Calculated properties

crystal	symmetry	system	theory	result	experiment
NaCl-type BaSe	-	+1.5% (001) biaxial strain	PET-OMAD-S (machine-learned potential)	mean atomic volume 36.2 Å³/atom	unstrained BaSe (Fm-3m): volume = 35.94 Å³/atom (diffraction)
InGa3N4	P-4m2	-	PET-OMat-S+D3(BJ) (machine-learned potential)	mean atomic volume 12.5 Å³/atom	-
ordered Sn₀.₁₂₅Ge₀.₁₂₅Si₀.₇₅	P-42m	-	GFN1-xTB (tight binding)	mean atomic volume 23.3 Å³/atom	-
LiInTe₂	R3m	+2% (0001) biaxial strain	PET-OMat-S+D3(BJ) (machine-learned potential)	E_strained − E_unstrained 4.518 meV per atom; average in-plane stress (tensile positive) 1.135 GPa	-
1T-CrSe₂	-	-	rVV10	DOS near E_F (about ±0.2 eV) 0.600 states/eV per atom; mean magnitude of the group velocity on the Fermi surface 3.675 10⁵ m/s; spin polarization P close to the Fermi level 66.70 %; largest local magnetic moment (spin contribution) 2.418 μB	-
Zr₆AlSiC₄	P-6m2	-	MACE-MPA-0 (machine-learned potential)	mean atomic volume 15.6 Å³/atom	-
TiVO4	I-4m2	+1% biaxial strain in the (110) plane	DFT (PBEsol)	a 3.743 Å; unit-cell parameter c 9.456 Å; mass density 4.083 g/cm³; mean nearest-neighbour (NN) spacing 1.913 Å; shortest V–X distance (X in the first shell) 1.905 Å; first-shell V bond distance (max.) 1.932 Å	-
Zn2SSe	P-4m2	-	Stillinger-Weber (force field)	lowest zone-center optical phonon frequency (negative if imaginary) 138.7 cm^-1	-
In4TeSe2S	Fmm2	-3% biaxial strain in the (001) plane	PET-OMat-S (machine-learned potential)	mean atomic volume 28.8 Å³/atom	-
Nb₅MoC₃P₃	P3m1	-	DFT (PBE)	E_f -0.54 eV per atom	-
B2NP	P-6m2	-	rev-vdW-DF2	lowest zone-center optical phonon frequency (negative if imaginary) -229.1 cm^-1	-
Mg₂Cu	Fddd	uniaxial strain ε = -1% along [010]	r2SCAN meta-GGA	mean atomic volume 17.6 Å³/atom	unstrained Mg2Cu (Fddd): volume = 18.22 Å³/atom (diffraction)
TaV₄N₅	P-6m2	-	PET-OMat-S (machine-learned potential)	lowest zone-center optical phonon frequency (negative if imaginary) 110.7 cm^-1	-
ScInSiGeO₇	P1	-	MACE-MPA-0 (machine-learned potential)	E_f -2.55 eV per atom	-
Tl2CrV3O8	C2/m	-	r2SCAN meta-GGA	largest local magnetic moment (spin contribution) 2.950 μB	-
ordered KCd₀.₅Hg₀.₅Cl₃	P4/mmm	pressurized to 1.5 GPa	HSE06 hybrid DFT	calculated band gap 1.16 eV	-